{"formula": "ordered AlAs0.5Sb0.5", "sg": "P-4m2, No. 115", "xc": "rSCAN", "cell volume per atom [Å3/atom]": 26.1}
{"formula": "ordered In0.5Al0.5N", "sg": "P3m1, No. 156", "case": "+1.6% biaxial strain in the (0001) plane", "xc": "r2SCAN meta-GGA", "cell volume per atom [Å3/atom]": 13.2}
{"formula": "BeZnSeTe", "sg": "R3m, No. 160", "xc": "DFT-LDA", "cell volume per atom [Å3/atom]": 21.4}
{"formula": "MoIr3", "sg": "P-6m2", "xc": "r2SCAN meta-GGA", "cell volume per atom [Å3/atom]": 14.5, "experiment": "MoIr3 (P63/mmc): volume = 14.29 Å³/atom (diffraction)"}
{"formula": "zinc-blende ZnSe", "sg": "F-43m", "case": "-0.8% uniaxial strain along [001]", "xc": "r2SCAN meta-GGA", "cell volume per atom [Å3/atom]": 22.7, "experiment": "unstrained ZnSe (F-43m): volume = 22.55 Å³/atom (diffraction)"}
{"formula": "CrB-type CaSi", "sg": "Cmcm, No. 63", "xc": "optB88-vdW", "cell volume per atom [Å3/atom]": 23.5, "experiment": "volume = 24.22 Å³/atom (diffraction)"}
{"formula": "NaS4I", "sg": "I41/amd, No. 141", "xc": "MACE-MPA-0 (machine-learned potential)", "cell volume per atom [Å3/atom]": 28.7}
{"formula": "zinc-blende BAs", "xc": "WC", "cell volume per atom [Å3/atom]": 13.6, "experiment": "volume = 13.63 Å³/atom (diffraction)"}
{"formula": "W2CSi", "sg": "P-6m2, No. 187", "xc": "DFT (PBEsol)", "cell volume per atom [Å3/atom]": 12.4}
{"formula": "Mo", "xc": "DFT (PBEsol)", "cell volume per atom [Å3/atom]": 15.4, "experiment": "volume = 15.58 Å³/atom (diffraction)"}
{"formula": "rock-salt NaF", "sg": "Fm-3m, No. 225", "case": "-0.5% biaxial strain in the (001) plane", "xc": "WC", "cell volume per atom [Å3/atom]": 12.4, "experiment": "unstrained NaF (Fm-3m): volume = 12.44 Å³/atom (303 K, diffraction)"}
{"formula": "rock-salt BaSe", "sg": "Fm-3m", "case": "+1% biaxial strain in the (001) plane", "xc": "DFT (PBEsol)", "cell volume per atom [Å3/atom]": 35.9, "experiment": "unstrained BaSe (Fm-3m): volume = 35.94 Å³/atom (diffraction)"}
{"formula": "LiBGeS4", "sg": "I-4, No. 82", "xc": "DFT (PBEsol)", "cell volume per atom [Å3/atom]": 18.7}
{"formula": "Ga2InP3", "sg": "P3m1, No. 156", "xc": "GFN1-xTB (tight binding)", "cell volume per atom [Å3/atom]": 23.5}
{"formula": "Ga3N2P", "sg": "P3m1, No. 156", "xc": "DFT (PBE)", "cell volume per atom [Å3/atom]": 14.9}
{"formula": "LuNi2Si2", "sg": "I4/mmm", "xc": "PET-OMat-S (machine-learned potential)", "cell volume per atom [Å3/atom]": 14.5}
{"formula": "B2 SbIn", "xc": "DFT (PBEsol)", "cell volume per atom [Å3/atom]": 25.9, "experiment": "SbIn (F-43m): volume = 34.12 Å³/atom (diffraction)"}
{"formula": "C", "sg": "R-3m, No. 166", "case": "-2% biaxial strain in the (0001) plane", "xc": "r2SCAN+rVV10", "cell volume per atom [Å3/atom]": 8.6, "experiment": "unstrained C (Fd-3m): volume = 5.67 Å³/atom (323 K, diffraction)"}
{"formula": "LaNiC2", "sg": "Amm2, No. 38", "xc": "DFT (PBE)", "cell volume per atom [Å3/atom]": 14.0}
{"formula": "CaO", "xc": "PET-OMAD-S (machine-learned potential)", "cell volume per atom [Å3/atom]": 13.5, "experiment": "volume = 13.94 Å³/atom (298 K, diffraction)"}
{"formula": "MgGeO3", "sg": "R-3c, No. 167", "xc": "DFT-LDA", "cell volume per atom [Å3/atom]": 10.5, "experiment": "MgGeO3 (C2/c): volume = 10.88 Å³/atom (293 K, diffraction)"}
{"formula": "InGaB2N4", "sg": "I-4, No. 82", "xc": "PET-OMAD-S (machine-learned potential)", "cell volume per atom [Å3/atom]": 8.9}
{"formula": "Nb2CAs MAX phase", "xc": "BLYP", "cell volume per atom [Å3/atom]": 15.1}
{"formula": "antifluorite K2Te", "case": "-1% uniaxial strain along [001]", "xc": "DFT (PBEsol)", "cell volume per atom [Å3/atom]": 43.6, "experiment": "unstrained K2Te (Fm-3m): volume = 46.50 Å³/atom (diffraction)"}
{"formula": "Cu3AgBr4", "sg": "Pm-3m, No. 221", "xc": "r2SCAN meta-GGA", "cell volume per atom [Å3/atom]": 20.6}
{"formula": "rock-salt CsBr", "sg": "Fm-3m, No. 225", "xc": "DFT (PBEsol)", "cell volume per atom [Å3/atom]": 46.4}
{"formula": "ZnBr2", "sg": "R-3m, No. 166", "xc": "PET-OMAD-S+D3(BJ) (machine-learned potential)", "cell volume per atom [Å3/atom]": 23.3, "experiment": "ZnBr2 (I41/acd): volume = 29.42 Å³/atom (diffraction)"}
{"formula": "InP", "case": "-1.5% biaxial strain in the (111) plane", "xc": "DFT (PBEsol)", "cell volume per atom [Å3/atom]": 24.8, "experiment": "unstrained InP (F-43m): volume = 25.41 Å³/atom (diffraction)"}
{"formula": "B3 BeTe", "case": "-1.6% biaxial strain in the (001) plane", "xc": "DFT (PBEsol)", "cell volume per atom [Å3/atom]": 21.6}
{"formula": "YScNi2Bi2", "sg": "P-4m2, No. 115", "xc": "PET-OMAD-S (machine-learned potential)", "cell volume per atom [Å3/atom]": 20.7}
{"formula": "Cu", "case": "-2.25% biaxial strain in the (001) plane", "xc": "r2SCAN meta-GGA", "cell volume per atom [Å3/atom]": 11.2, "experiment": "unstrained Cu (Fm-3m): volume = 11.49 Å³/atom (180 K, diffraction)"}
{"formula": "cubic ReO3", "sg": "Pm-3m, No. 221", "case": "at 20 GPa", "xc": "MACE-MPA-0 (machine-learned potential)", "cell volume per atom [Å3/atom]": 12.7, "experiment": "ReO3 (Pm-3m) at ambient pressure: volume = 13.02 Å³/atom (diffraction)"}